Calculated properties

AgCuS₄O₁₀ [P1̄, No. 2] by MACE-MPA-0+D3(BJ) (machine-learned potential) -> formation energy -1.13 eV/atom
AuLaBaS₃ [Cmcm, No. 63], lattice parameters set to BaLaAgS₃ values by HSE06 -> theoretical band gap 2.56 eV
Ga₂In₅N₅As₂ [R3m, No. 160], under 3 GPa by PBEsol -> density of states within about 0.4 eV of the Fermi level 0.131 states/eV per atom
TlPF6 [R-3m], +0.8% biaxial strain in the (0001) plane by mBJ+SOC -> theoretical band gap 7.29 eV
ZnMgGeS₄ [I4̄, No. 82] by r²SCAN -> volume 21.8 Å³/atom
B2 GaCo, (111) plane strained biaxially by +1% by WC -> density of states within about 0.2 eV of the Fermi level 0.727 states/eV per atom, mean Fermi velocity 2.607 10⁵ m/s
MgRbAsBr₃Cl₃ [P1, No. 1] by PBEsol -> volume 31.6 Å³/atom
Ba2Bi3 [Immm] by HSE06 -> volume 39.0 Å³/atom [observed: volume 38.43 Å³/atom (293 K, diffraction)]
Pb3As4 [P-43m] by r²SCAN -> density of states within about 0.2 eV of the Fermi level 0.109 states/eV per atom
scheelite-type MoCaO₄ by GW (G0W0@r²SCAN) -> theoretical band gap 5.49 eV [observed: band gap 4.5 eV (tetragonal scheelite, single crystal, optical absorption)]
YNaSeTe [I2₁2₁2₁, No. 24], (001) biaxial strain, ε∥ = +1.6%, ε⊥ = 0 by HSEsol -> theoretical smallest direct gap 3.157 eV
YTiGe [P4/nmm] by HSE06 -> volume 20.9 Å³/atom [observed: volume 20.85 Å³/atom (diffraction)]
Pd₂Nb₃ [I4/mmm, No. 139] by HSEsol -> density of states within about 0.2 eV of the Fermi level 0.595 states/eV per atom
rock-salt CdS, uniaxial ε_[001] = +4.5%, ε⊥ = 0 by PBEsol+D3(BJ) -> energy relative to the unstrained cell 15.88 meV/atom, uniaxial stress, positive in tension 5.700 GPa
Ru₅TaSi₄ [P4/mmm, No. 123] by HSE06 (remark: doubtful) -> density of states within about 0.2 eV of the Fermi level 0.296 states/eV per atom
CaRbSbI₆ [P312, No. 149] by r²SCAN+D4 -> formation energy -1.38 eV/atom
ordered Sn₀.₀₆₂₅Ge₀.₇₅Si₀.₁₈₇₅ [P3m1, No. 156], (0001) biaxial strain, ε∥ = +3%, ε⊥ = 0 by r²SCAN -> lowest optical phonon at the zone centre (negative if imaginary) 33.91 cm⁻¹
InPt₂Ti [P4/mmm, No. 123] by LDA (remark: doubtful: it relaxed to a cell whose proportions differ from the given one's by over 8%) -> volume 16.4 Å³/atom
WGe [P213], -4.5% uniaxial strain along [111] by MS-B86bl -> density of states within about 0.2 eV of the Fermi level 0.601 states/eV per atom
ordered Si₀.₅Ge₀.₅ [P3m1, No. 156] by PBEsol -> lowest optical phonon at the zone centre (negative if imaginary) 56.94 cm⁻¹
TiZrAs [I4/mmm, No. 139], under 10 GPa by LDA -> volume 15.9 Å³/atom
IrRuSrO₆ [P312, No. 149] by PBEsol -> formation energy -1.43 eV/atom
NiPt [R-3m], +0.75% biaxial strain in the (10-10) plane by EAM (force field) -> volume 12.7 Å³/atom
Si₂Te [Cmcm, No. 63], under 4 GPa by r²SCAN+rVV10 (remark: without LO-TO splitting) -> highest zone-center phonon 523 cm-1
CaMg2P2 [P-3m1] by r²SCAN -> theoretical smallest direct gap 2.805 eV
CaCu2SiS4 [I-42m], +1.6% uniaxial strain along [100] by GW (G0W0@r²SCAN) -> theoretical band gap 2.70 eV
AuTaHf [P4/nmm, No. 129] by HSE06 -> volume 19.0 Å³/atom
IF [P2₁/c, No. 14] by HSE06+D3(BJ) (remark: doubtful: it includes the strain energy of another functional's geometry) -> formation energy -1.06 eV/atom
Pt4Se3S5 [Pm] by rVV10 -> volume 20.9 Å³/atom
HfBa₂S₂Se₂ [I4/mmm, No. 139] by SG4 (remark: without LO-TO splitting) -> highest zone-center phonon 363 cm-1
ordered YAl₀.₅In₀.₅Cl₄ [P1̄, No. 2] by r²SCAN+rVV10 -> volume 27.9 Å³/atom
Sc7AlN8 [P4/mmm] by PBEsol -> bulk modulus 214 GPa